## F6 Nb1 Y1 (Fm-3m)
r²SCAN results
largest site-resolved magnetic moment: 1.02 Bohr magnetons
magnetic polarization J: 0.00 T
magnetic energy difference ΔE = E_other − E_FM (lowest-energy other order): -2 meV per magnetic atom

## Nb1 Te8 V7 (P-3m1)
r2SCAN+rVV10 results
largest site-resolved magnetic moment: 2.54 Bohr magnetons
magnetic polarization J: 0.00 T
magnetic energy difference ΔE = E_other − E_FM (lowest-energy other order): -171 meV per magnetic atom

## Al3 Cu1 Mn2 (P4/mmm)
r²SCAN results
largest site-resolved magnetic moment: 3.11 Bohr magnetons
magnetic polarization J: 0.00 T
magnitude of the spin polarisation P at the Fermi energy: 0.00 %
magnetic energy difference ΔE = E_other − E_FM (lowest-energy other order): -26 meV per magnetic atom

## Ca2TiReO6 (P21/c)
HSE results
largest site-resolved magnetic moment: 1.37 Bohr magnetons
magnetic polarization J: 0.00 T
magnetic energy difference ΔE = E_other − E_FM (lowest-energy other order): -64 meV per magnetic atom

## N2 O7 Si1 (Pc)
r2SCAN+rVV10 results
remark: the magnetic order is undecided
largest site-resolved magnetic moment: 0.58 Bohr magnetons
magnetic polarization J: 0.00 T
magnetic energy difference ΔE = E_other − E_FM (lowest-energy other order): 0.0 meV per magnetic atom

## full-Heusler Co2TiSn
r²SCAN results
largest site-resolved magnetic moment: 1.25 Bohr magnetons
magnetic polarization J: 0.42 T
magnitude of the spin polarisation P at the Fermi energy: 100 %
magnetic energy difference ΔE = E_other − E_FM (lowest-energy other order): 122.4 meV per magnetic atom
experiment: ordered moment = 1.03 μB (for Co, Moment per Co), saturation moment per atom = 0.4925 μB (L2_1 Heusler, 5 K, SQUID magnetometry)

## CrVO4 (Cc)
r2SCAN+U results
largest site-resolved magnetic moment: 2.34 Bohr magnetons
magnetic polarization J: 0.58 T
magnetic energy difference ΔE = E_other − E_FM (lowest-energy other order): 7 meV per magnetic atom
experiment: CrVO4 (Cmcm): ordered moment = 2.1 μB (for Cr, 4.2 K)

## pyrochroite Mn(OH)2 (P-3m1)
r2SCAN+U results
largest site-resolved magnetic moment: 4.30 Bohr magnetons
magnetic polarization J: 0.00 T
magnetic energy difference ΔE = E_other − E_FM (lowest-energy other order): -2 meV per magnetic atom
experiment: ordered moment = 4.9 μB (trigonal, for Mn, 4.2 K)

## Be1 H1 Mn1 O5 Si1 (P2_1/c)
r²SCAN results
largest site-resolved magnetic moment: 3.22 Bohr magnetons
magnetic polarization J: 0.00 T
magnetic energy difference ΔE = E_other − E_FM (lowest-energy other order): -17 meV per magnetic atom

## Cr1 Cu1 La2 O6 (P-1)
r2SCAN+U results
largest site-resolved magnetic moment: 1.70 Bohr magnetons
magnetic polarization J: 0.00 T
magnetic energy difference ΔE = E_other − E_FM (lowest-energy other order): -192 meV per magnetic atom

## Cd1 Ni1 O2 (R-3m)
r²SCAN results
largest site-resolved magnetic moment: 1.63 Bohr magnetons
magnetic polarization J: 0.00 T
magnetic energy difference ΔE = E_other − E_FM (lowest-energy other order): -10 meV per magnetic atom

## Ba2ZnIrO6 (R-3m)
r²SCAN results
largest site-resolved magnetic moment: 1.14 Bohr magnetons
magnetic polarization J: 0.00 T
magnetic energy difference ΔE = E_other − E_FM (lowest-energy other order): -25 meV per magnetic atom